ordered Zr0.5Ti0.5Si (Pmmn) by PET-OMAD-S (machine-learned potential) -> lowest Γ-point phonon frequency excluding acoustic modes (imaginary reported as negative) -77.72 cm-1
CuGe2Zn3O6 (P4mm), on the lattice of CuGe2Sn3O6 by rev-vdW-DF2 -> maximum local spin moment 0.090 μB
Hf3CN2 (P2/m), +2% biaxial strain in the (100) plane by r²SCAN -> cell volume per atom 12.1 Å3/atom
B2 cesium chloride by AM05 (remark: without LO-TO splitting) -> ω_max(Γ) 75 cm-1 [observed: CsCl (Pm-3m): highest zone-centre phonon 101 cm⁻¹ (film, far-infrared transmission)]
Fe2Pt3Ni3 (P-4m2), -2% biaxial strain in the (001) plane by PBEsol -> total magnetic moment per atom 1.15 μB per atom
MgMnSeTe (Pm), +2% uniaxial strain along [001] by PET-OMat-S (machine-learned potential) -> E_strain 2.080 meV per atom, σ_uniaxial (tensile > 0) 1.469 GPa
β-indium(III) selenide, on the lattice of Sb2Se3 by PBE+D3(BJ) -> G_Hill 16.05 GPa, E_Hill 39.40 GPa, elastic tensor component C11 83.13 GPa, elastic tensor component C12 27.96 GPa, elastic tensor component C13 9.98 GPa, elastic tensor component C33 18.28 GPa
LiPdIn2 (Fm-3m) by MS2 -> electronic density of states near the Fermi level (within about 0.2 eV) 0.271 states/eV per atom, mean magnitude of the group velocity on the Fermi surface 10.32 10⁵ m/s
Mo6Fe4Ni2C (Fd-3m) by PBE -> formation energy from the elements -0.03 eV atom⁻¹
Sn2GeSiN4 (Pmc21) by PET-OMAD-S (machine-learned potential) -> bulk modulus 125 GPa
CdMnTe2 (P4/mmm) by r²SCAN (remark: not the ground state; doubtful: it includes the strain energy of another functional's geometry) -> energy relative to the R3m phase 133.6 meV per atom
B2 TiAu (Pm-3m) by EAM (force field) -> G_Hill 19.27 GPa, E_Hill 55.12 GPa, elastic tensor component C11 133.6 GPa, elastic tensor component C12 131.1 GPa, elastic tensor component C44 58.52 GPa
hafnium ditelluride (HfTe2), freestanding sheet by PW91 -> electronic density of states near the Fermi level (within about 0.2 eV) 0.234 states/eV per atom
SnZrTi2O8 (P-4m2) by MACE-MPA-0 (machine-learned potential) -> lowest Γ-point phonon frequency excluding acoustic modes (imaginary reported as negative) -138.5 cm-1
ordered Hf0.5Ti0.5S2 (Cmmm), +1.5% biaxial strain in the (001) plane by PBE -> maximum first-shell Ti–neighbour separation r_max 2.560 Å, out-of-plane strain ε_⊥ for the (001) orientation -1.100 %
Cd3SSeTe (P3m1), -1% biaxial strain in the (11-20) plane by Stillinger-Weber (force field) -> E_strain 1.788 meV per atom, ⟨σ_∥⟩ (tension positive) -1.015 GPa
TiHf2Si6 (C222) by PET-OMAD-S (machine-learned potential) -> cell volume per atom 15.2 Å3/atom
ordered GeS0.5Te0.5 (Cm), -0.75% biaxial strain in the (100) plane by LDA -> maximum first-shell Ge–neighbour separation r_max 3.076 Å, out-of-plane strain ε_⊥ for the (100) orientation 0.785 %
TiSe2 (Pa-3), at 2 GPa by GFN1-xTB (tight binding) -> calculated band gap E_g 0.00 eV [observed: TiSe2 (P-3m1) at ambient pressure: band gap 0.07 eV]
GaAlCO (P63mc) by GW (G₀W₀@PBE) -> calculated band gap E_g 1.73 eV
SnSiGeO6 (P1), -4.5% biaxial strain in the (001) plane by PET-OMat-S (machine-learned potential) -> cell volume per atom 14.2 Å3/atom
NaLiMg2F6 (Amm2), -1% biaxial strain in the (100) plane by PET-OMat-S (machine-learned potential) -> E_strain 0.858 meV per atom, ⟨σ_∥⟩ (tension positive) -1.292 GPa
NiZnSn2 (P-3m1), at 7.5 GPa by PBE -> electronic density of states near the Fermi level (within about 0.2 eV) 0.348 states/eV per atom, mean magnitude of the group velocity on the Fermi surface 9.498 10⁵ m/s
scandium tantalate (ScTaO4) (C2/c) by r²SCAN -> mass per unit volume 7.245 g/cc, average distance from each atom to its closest neighbor 1.944 Å, unit cell dimension a 6.779 Å, cell parameter along the b axis 10.62 Å, c 4.944 Å, lattice parameter β (conventional cell) 131.7 degrees
ZrSiC2 (R3m) by PBE -> mass per unit volume 4.426 g/cc, average distance from each atom to its closest neighbor 1.982 Å, unit cell dimension a 3.313 Å, c 16.97 Å, ⟨d⟩ from the Zr site to its 4 NNs 2.158 Å
hafnium(IV) nitride (Hf3N4) (I-43d) by MACE-MPA-0+D3(BJ) (machine-learned potential) -> formation energy from the elements -1.56 eV atom⁻¹
Ni2CuSn (P3m1) by LDA -> electronic density of states near the Fermi level (within about 0.4 eV) 0.583 states/eV per atom
BaPbTi2O6 (Pm), -1.5% biaxial strain in the (001) plane by PBEsol -> maximum first-shell Pb–neighbour separation r_max 2.629 Å, out-of-plane strain ε_⊥ for the (001) orientation 1.039 %
ordered Hf0.5Zr0.5O2 (Pc), +2.25% uniaxial strain along [001], other dimensions held by PBEsol -> average distance from each atom to its closest neighbor 2.076 Å, shortest Hf–neighbor distance in the first coordination shell 2.038 Å, maximum first-shell Hf–neighbour separation r_max 2.268 Å
GeTi2SnO6 (P4/mmm) by MACE-MPA-0 (machine-learned potential) -> elastic tensor component C44 60.97 GPa
TaW4Mo3 (Cmmm), -1% uniaxial strain along [010] by r²SCAN -> cell volume per atom 16.0 Å3/atom
marcasite-type ruthenium diarsenide (Pnnm), -0.75% uniaxial strain along [010] by SevenNet-l3i5 (machine-learned potential) -> E_strain 0.484 meV per atom, σ_uniaxial (tensile > 0) -1.164 GPa